BiSBr, sheet; PBEsol (remark: doubtful: the k-points may have missed a band edge, or a crossing of bands); harmonic average of the effective mass of holes over crystal directions: 0.809 m₀
Sn4GeSe10 (space group P-3m1), -1.2% uniaxial strain along [1-100]; PBE+D3(BJ); atomic volume: 25 Å³/atom
Zn3V2O8 (space group Cmce), +2.4% biaxial strain in the (100) plane; PBE0; calculated band gap Eg: 5.0 eV [observed: unstrained Zn3V2O8 (Cmce): band gap 2.96 eV (powder, UV-vis absorption edge with integrating sphere)]
TiZn2 (space group I4/mmm); PBEsol; electronic density of states near the Fermi level (within about 0.4 eV): 0.663 states/eV per atom; relative energy vs. the P63/mmc polymorph: -6.33 meV per atom
Ag5AuIn2 (space group C222), +1.6% uniaxial strain along [010]; LAK (remark: doubtful: the k-mesh, or the interpolation on it, may be too coarse); electronic density of states near the Fermi level (within about 0.2 eV): 0.275 states/eV per atom
CdGeCl6, sheet, on the lattice of CdSiCl6; SCAN; valence band maximum below the vacuum level: 8.1 eV
Cd3SeTe2 (space group Imm2); LDA; ΔEf: -0.4 eV/atom
CuPt-ordered GaAlAs2 (space group R3m), -3% uniaxial strain along [0001]; MACE-MPA-0 (machine-learned potential); energy relative to the unstrained structure: 7.985 meV per atom; uniaxial stress σ (positive in tension): -3.599 GPa
NbAs2 (space group C2/m); MACE-MPA-0 (machine-learned potential); atomic volume: 18 Å³/atom [observed: volume 18.01 Å³/atom (295 K, diffraction)]
Ir3PdGeSi3 (space group Pm); LDA; mass per unit volume: 12.10 g cm⁻³; average nearest-neighbour interatomic distance: 2.411 angstrom; a-axis lattice constant: 5.476 angstrom; cell parameter along the b axis: 3.418 angstrom; lattice parameter c: 6.159 angstrom; angle β between the conventional lattice vectors a and c: 90.35 degrees
Sr2CuO2Br2 (space group I4/mmm); PBE+D3(BJ)+U; electronic density of states near the Fermi level (within about 0.2 eV): 0.125 states/eV per atom
Cs2HgGeBr6 (space group P4/mmm), -2% biaxial strain in the (001) plane; PBEsol; electronic density of states near the Fermi level (within about 0.4 eV): 0.077 states/eV per atom; energy relative to the unstrained structure: 5.240 meV per atom; mean biaxial stress (tension positive): -1.315 GPa
CrVBi2 (space group P-3m1); PBEsol; atomic volume: 22 Å³/atom
YSc3Al2N6 (space group P3m1), P3m1 order with 8% unlike pairs; PET-OMAD-S (machine-learned potential); atomic volume: 11 Å³/atom
PtPdNi2Ge4 (space group Pm); MACE-MPA-0 (machine-learned potential); K0: 124 GPa
ScLuO3 (space group C2/m); PBE; harmonic average of the effective mass of holes over crystal directions: 1.681 m₀
YInGa4Al2N8 (space group Pm), +2.4% uniaxial strain along [100]; PBE; CBM effective mass: 0.19 m₀
Fe2Co3Ni3 (space group P4mm), +0.5% uniaxial strain along [001]; MACE-MPA-0 (machine-learned potential); energy relative to the unstrained structure: 0.112 meV per atom; uniaxial stress σ (positive in tension): 0.657 GPa
ordered Ge0.75Sn0.25 (space group P-3m1), -1.6% biaxial strain in the (0001) plane; SevenNet-l3i5 (machine-learned potential) (remark: without LO-TO splitting); highest phonon wavenumber at q = 0 (without LO–TO splitting): 222 cm^-1
NiClI, sheet; PET-OMat-S (machine-learned potential); minimum optical phonon frequency ω_min at the Γ point (imaginary modes negative): 105.2 cm^-1
epsilon-FeSi (space group P213), +1% biaxial strain in the (111) plane; PBEsol; minimum optical phonon frequency ω_min at the Γ point (imaginary modes negative): 206.7 cm^-1
GaTe, sheet, +0.8% biaxial strain in its plane; PBE; EA: 3.9 eV
rock-salt TiN, +2.25% biaxial strain in the (001) plane; PET-OMAD-S (machine-learned potential); minimum optical phonon frequency ω_min at the Γ point (imaginary modes negative): 471.6 cm^-1
spinel CuGa2O4; HSE06; net magnetic moment μ: 0.1 μ_B/atom